Computed values

| formula | symmetry | system | method | result | experiment |
|---|---|---|---|---|---|
| Ni4GeSi3 | R3 | -3% biaxial strain in the (10-10) plane | LDA | density of electronic states g(E) within roughly 0.2 eV on either side of the Fermi level 0.375 states/eV per atom | - |
| Cu2Sb2Se5 | - | sheet, -1% biaxial strain in its plane | PBE | density of electronic states g(E) within roughly 0.2 eV on either side of the Fermi level 0.613 states/eV per atom; strain energy 1.551 meV per atom; mean normal membrane stress (tension positive) -1.505 N/m | - |
| dolomite-type C2CdMgO6 | R-3 | (0001) in-plane biaxial strain of -1% | PET-MAD-S 1.6 (machine-learned potential) | strain energy 1.508 meV per atom; mean in-plane stress σ∥ (positive = tensile) -2.389 GPa | - |
| NbZrO4 | P-4m2 | - | MACE-MPA-0 (machine-learned potential) | heat of formation -2.95 eV/atom | - |
| B2NP | R3m | - | PET-OMat-S (machine-learned potential) | bulk modulus K 216 GPa | - |
| barium peroxide | Pnma | - | r2SCAN | calculated minimum direct band gap 4.069 eV | - |
| AgORb | I4/mmm | (001) in-plane biaxial strain of -1.5% | r2SCAN | cell parameter a 9.886 angstrom; unit-cell parameter c 5.853 angstrom; density 4.862 g cm⁻³; nearest-neighbor distance averaged over all atoms 2.289 angstrom; shortest O–neighbor distance in the first coordination shell 2.044 angstrom; maximum first-shell bond length around oxygen 2.044 angstrom | unstrained AgORb (I4/mmm): a = 10.025, c = 5.67 Å |
| FeCoPtNi | Pmmm | - | PBEsol | magnetic moment 1.39 μB/atom | FeCoPtNi (alloy, Fm-3m): saturation moment per atom = 1.452 μB (50 K, isothermal magnetization) |
| C4Hf3PSc2 | R3m | - | PBEsol | density of electronic states g(E) within roughly 0.2 eV on either side of the Fermi level 0.261 states/eV per atom | - |
| Al2Ga3InN6 | Cm | -1% [010] uniaxial strain | r2SCAN | average volume per atom 11.6 Å³/atom | - |
| PbSe2Zn | - | two-dimensional structure, in-plane strain: +1.5%, biaxial | LDA | lowest ω_opt(Γ) (< 0 if imaginary) 23.88 cm^-1 | - |
| SnSiS4 | P2/m | - | PBE+D3(BJ) | electron effective mass 0.30 m0 | - |